[AM05] Al8N4As3P (Cm): density of states within about 0.4 eV of the Fermi level = 0.091 states/eV per atom
[HSE06 hybrid DFT] Ta3Si5C8 (Pm), Sb-on-Si substitution (site 4 of 5), 1 in 10: substitution energy = 1.91 eV
[GAM] Cu2CdSiTe4 (Fmm2): mean electron effective mass = 0.08 electron masses
[HSE06 hybrid DFT] scheelite-type lutetium orthovanadate, Dy-on-Lu substitution, 12.5% Dy: calculated gap between filled and empty levels = 4.349 eV, net spin moment of the cell = 5 μB, largest spin moment on one atom = 4.949 μB
[DFT-LDA] (1 1 0) Cs2RbFeF6 surface (Fm-3m), 6.5 Å film: ionization potential = 5.15 eV
[r2SCAN meta-GGA] SnZrO3 (R-3), sheet, 3 layers: mean electron effective mass = 1.19 electron masses
[r2SCAN meta-GGA] Al6P5As (C222), S substituting for As, 1 in 6: calculated widest gap near the Fermi level = 1.785 eV, calculated gap between filled and empty levels = 0.000 eV
[r2SCAN meta-GGA] Hf2Ti3C4 (C2/m), Si-on-C substitution (next to 1 Hf and 5 Ti), 1 in 12: lattice constant a = 10.51 Å, lattice constant b = 3.191 Å, lattice constant c = 7.739 Å, mean distance from the doped site to its 6 nearest neighbours = 2.386 Å, change in volume per atom = 3.909 %
[r2SCAN meta-GGA] ZrVGe (I4/mmm): lattice constant a = 3.735 Å, lattice constant c = 14.52 Å, density = 7.043 g/cm³, mean distance to the nearest neighbour = 2.659 Å, shortest distance between two atoms = 2.619 Å [experimental value: a = 3.754, c = 14.488 Å (powder X-ray diffraction)]
[r2SCAN meta-GGA] SrNi2Al9 (P6/mmm), neutral Al vacancy (10-fold site), 24-atom cell: mean outward shift of the defect site's first shell of neighbours = -0.051 Å, largest shift of a host atom = 0.180 Å
[TM] (0 0 1) hafnia surface (C2/m), 8.1 Å film: calculated band gap = 4.30 eV [experimental value: bulk HfO2 (amorphous): band gap 5.7 eV (electron energy loss spectroscopy)]
[WC] MnPt7Ge2Bi2 (I4/mmm), neutral Mn antisite on the Ge site, 24-atom cell, from the pure elements (remark: doubtful: it includes the strain energy of another functional's geometry): formation energy = 2.15 eV
[r2SCAN-L] Ni10SnSiSe4 (Cmmm) (remark: doubtful: it includes the strain energy of another functional's geometry): formation energy = -0.31 eV per atom
[DFT (PBEsol)] Sc2SbTe (P4/mmm): elastic constant C13 = 18.80 GPa, elastic constant C33 = 181.3 GPa, elastic constant C44 = 24.89 GPa, Poisson's ratio (Hill average) = 0.267, longitudinal speed of sound in a polycrystal = 4.658 km/s, transverse speed of sound in a polycrystal = 2.628 km/s
[DFT (PBEsol)] Ti5Ru4Zn (P4/mmm): density of states within about 0.2 eV of the Fermi level = 0.285 states/eV per atom, shear modulus (Hill average) = 102.7 GPa, Young's modulus (Hill average) = 263.7 GPa, elastic constant C11 = 387.0 GPa, elastic constant C12 = 117.9 GPa, elastic constant C13 = 131.3 GPa
[r2SCAN+D3(BJ)-ATM] Al3P2As (P-4m2), neutral Al vacancy (site 2 of 4), 48-atom cell: calculated gap between filled and empty levels = 0.000 eV